Simulation summary

| formula | space group | case | method | remark | top zone-centre optical mode [cm⁻¹] | experimental value |
|---|---|---|---|---|---|---|
| ordered InP0.2As0.8 | I-4m2, no. 119 | (001) biaxial strain, ε = +1.2% | GGA-PBEsol | without LO-TO splitting | 294 | - |
| Ge8SiC | Imm2 | -3.6% biaxial strain in the (001) plane | r²SCAN | without LO-TO splitting | 544 | - |
| As3GaPSb3 | R3m, no. 160 | - | GGA-PBEsol | without LO-TO splitting | 382 | - |
| half-Heusler BiCuMg | F-43m, no. 216 | at 3 gigapascals | r²SCAN | without LO-TO splitting | 208 | - |
| ordered LaIn0.5Ga1.5Al2 | Amm2, no. 38 | +1.6% uniaxial deformation along [001] | r²SCAN | without LO-TO splitting | 283 | - |
| Ba3Se2Te | P-3m1 | - | DFT-LDA | without LO-TO splitting | 151 | - |
| ordered Hf0.5Ti0.5O2 | I41md, no. 109 | +3.6% uniaxial deformation along [001] | HSE | without LO-TO splitting | 819 | - |
| HfNbTi2N2 (hafnium niobium titanium nitride) | Pm, no. 6 | - | PET-MAD-S 1.6 (machine-learned potential) | without LO-TO splitting | 574 | - |
| orthorhombic germanium(II) telluride | - | (001) biaxial strain, ε = +2% | r2SCAN+rVV10 | without LO-TO splitting | 163 | unstrained GeTe (R3m): highest zone-centre phonon 123 cm⁻¹ (Raman) |
| Cd2O6SrTe | R-3, no. 148 | - | r²SCAN | without LO-TO splitting | 716 | - |
| Cd5PbSSe5 | R3, no. 146 | - | HSE | without LO-TO splitting | 238 | - |
| ordered Cd0.25Zn0.75Se | R3m, no. 160 | (11-20) biaxial strain, ε = +1.2% | Stillinger-Weber (force field) | without LO-TO splitting | 325 | - |
| intermetallic Ti3Mn | Immm, no. 71 | at 1.5 gigapascals | r²SCAN | without LO-TO splitting | 286 | - |
| Sc3RhNi2 | P4/mmm | - | HSE12s | without LO-TO splitting | 291 | - |
| intermetallic TiPtAg | I4mm, no. 107 | with the lattice vectors of TiNiAg | GGA-PBEsol | without LO-TO splitting | 282 | - |
| intermetallic PdCuMg2 | P4/mmm, no. 123 | - | HSE | without LO-TO splitting | 281 | - |